Computed values

La7Pd3 (space group P6_3mc) by DFT (r2SCAN) → ω_max 125 1/cm, arithmetic mean of the phonon frequencies 76 1/cm, Debye temperature from the mean lattice vibrational frequency 145 K, largest phonon DOS gap 0 1/cm, zero-point energy 14.1 meV per atom, specific heat at constant volume at 298 K 0.191 kJ/(kg K); vs experimental value: Debye temperature = 159 K (hexagonal Th7Fe3-type, calorimetric, heat capacity)
K3SiTe3 (space group C2/m) by r2SCAN+rVV10 → ω_max 448 1/cm, arithmetic mean of the phonon frequencies 125 1/cm, Debye temperature from the mean lattice vibrational frequency 240 K, largest phonon DOS gap 94 1/cm, zero-point energy 23.3 meV per atom, specific heat at constant volume at 298 K 0.316 kJ/(kg K)
NASICON-type KHf2(PO4)3 by DFT (r2SCAN) → ω_max 1234 1/cm, ω_LO,max at Γ 1234 1/cm, arithmetic mean of the phonon frequencies 471 1/cm, Debye temperature from the mean lattice vibrational frequency 903 K, largest phonon DOS gap 365 1/cm, zero-point energy 87.5 meV per atom
Pt5InSi (space group P4/mmm) by DFT (r2SCAN) → ω_max 367 1/cm, arithmetic mean of the phonon frequencies 145 1/cm, Debye temperature from the mean lattice vibrational frequency 278 K, largest phonon DOS gap 135 1/cm, zero-point energy 27.0 meV per atom, specific heat at constant volume at 298 K 0.148 kJ/(kg K)
Na4MgGe2Se6 (space group C2) by DFT (r2SCAN) → ω_max 323 1/cm, ω_LO,max at Γ 323 1/cm, arithmetic mean of the phonon frequencies 146 1/cm, Debye temperature from the mean lattice vibrational frequency 280 K, largest phonon DOS gap 28 1/cm, zero-point energy 27.1 meV per atom
double perovskite Sr2CaTeO6 by DFT (r2SCAN) → ω_max 735 1/cm, ω_LO,max at Γ 735 1/cm, arithmetic mean of the phonon frequencies 328 1/cm, Debye temperature from the mean lattice vibrational frequency 628 K, largest phonon DOS gap 106 1/cm, zero-point energy 60.9 meV per atom
LiMnO(PO4) (space group P-1) by r2SCAN+U → ω_max 1171 1/cm, ω_LO,max at Γ 1142 1/cm, arithmetic mean of the phonon frequencies 483 1/cm, Debye temperature from the mean lattice vibrational frequency 926 K, largest phonon DOS gap 143 1/cm, zero-point energy 89.8 meV per atom
YAl3O6 (space group C2/c) by DFT (r2SCAN) → ω_max 942 1/cm, ω_LO,max at Γ 930 1/cm, arithmetic mean of the phonon frequencies 454 1/cm, Debye temperature from the mean lattice vibrational frequency 871 K, largest phonon DOS gap 37 1/cm, zero-point energy 84.4 meV per atom
NaAlO2 (space group Pna21) by DFT (r2SCAN) → ω_max 922 1/cm, ω_LO,max at Γ 922 1/cm, arithmetic mean of the phonon frequencies 409 1/cm, Debye temperature from the mean lattice vibrational frequency 785 K, largest phonon DOS gap 94 1/cm, zero-point energy 76.1 meV per atom
RhAsSe (space group P213) by DFT (r2SCAN) → ω_max 290 1/cm, ω_LO,max at Γ 290 1/cm, arithmetic mean of the phonon frequencies 203 1/cm, Debye temperature from the mean lattice vibrational frequency 389 K, largest phonon DOS gap 0 1/cm, zero-point energy 37.7 meV per atom
MnSc2Se4 (space group C2/m) by DFT (r2SCAN) → ω_max 311 1/cm, ω_LO,max at Γ 308 1/cm, arithmetic mean of the phonon frequencies 157 1/cm, Debye temperature from the mean lattice vibrational frequency 300 K, largest phonon DOS gap 0 1/cm, zero-point energy 29.1 meV per atom
SrGa2As2O7 (space group R32) by DFT (r2SCAN) → ω_max 985 1/cm, ω_LO,max at Γ 985 1/cm, arithmetic mean of the phonon frequencies 348 1/cm, Debye temperature from the mean lattice vibrational frequency 667 K, largest phonon DOS gap 202 1/cm, zero-point energy 64.7 meV per atom